Relaxed structures from a DFT study of InN (P63mc) with Si on 2.78% of the In sites (8.9×10²⁰ cm⁻³); periodic array of neutral dopants, at the undoped r2SCAN lattice

They can include metastable forms, forms that only their symmetry keeps from distorting, and reference structures, such as a clean host or a free molecule. Many lattices were held, and may come from another functional.

A doped cell (35 In, 36 N and 1 Si atoms), relaxed in r2SCAN on the undoped crystal's lattice:
72
Lattice="5.3212 -9.2165 0 -5.3212 -9.2165 0 0 0 -11.4437" pbc="T T T"
N 0 -16.385 -9.323
N -1.745 -13.327 -9.256
N 1.746 -13.327 -9.256
N -3.545 -10.21 -9.255
N 0.001 -10.241 -9.278
N 3.546 -10.21 -9.255
N -1.799 -7.186 -9.256
N 1.8 -7.186 -9.256
N 0.001 -4.096 -9.285
In -1.771 -11.263 -8.589
In 1.772 -11.264 -8.589
In 0.001 -8.196 -8.589
In -1.774 -5.121 -8.604
In 1.775 -5.121 -8.603
In 0.001 -2.048 -8.603
In 0 -14.389 -8.541
In -3.591 -8.167 -8.54
In 3.592 -8.167 -8.541
N -1.783 -11.271 -6.407
N 1.785 -11.271 -6.407
N 0.001 -8.182 -6.408
N -1.773 -5.121 -6.433
N 1.775 -5.121 -6.433
N 0 -2.049 -6.432
N 0.001 -14.669 -6.304
N -3.834 -8.027 -6.304
N 3.834 -8.028 -6.304
Si 0.001 -16.387 -5.715
In -1.766 -13.36 -5.728
In 1.768 -13.36 -5.728
In -3.584 -10.213 -5.728
In 0.001 -10.241 -5.715
In 3.585 -10.213 -5.728
In -1.816 -7.151 -5.728
In 1.818 -7.151 -5.728
In 0 -4.097 -5.726
N 0.001 -16.386 -3.91
N -1.773 -13.317 -3.57
N 1.775 -13.317 -3.57
N -3.55 -10.24 -3.57
N 3.552 -10.24 -3.57
N -1.776 -7.167 -3.57
N 1.778 -7.167 -3.57
N 0.001 -4.097 -3.554
N 0.001 -10.241 -3.547
In 0.001 -14.362 -2.943
In -1.775 -11.267 -2.864
In 1.776 -11.266 -2.864
In -3.568 -8.181 -2.942
In 0.001 -8.191 -2.864
In 3.57 -8.181 -2.942
In -1.773 -5.121 -2.856
In 1.775 -5.121 -2.856
In 0.001 -2.049 -2.855
N 0 -14.355 -0.768
N -3.562 -8.184 -0.767
N 3.563 -8.184 -0.767
N -1.78 -11.269 -0.688
N 1.781 -11.269 -0.688
N 0.001 -8.186 -0.689
N -1.78 -5.125 -0.684
N 1.782 -5.125 -0.684
N 0.001 -2.04 -0.684
In 0.001 -16.385 -0.032
In -1.755 -13.323 -0.006
In 1.756 -13.323 -0.006
In -3.547 -10.22 -0.005
In 0.001 -10.241 -0.007
In 3.548 -10.22 -0.006
In -1.791 -7.179 -0.006
In 1.792 -7.179 -0.006
In 0.001 -4.097 -0.011
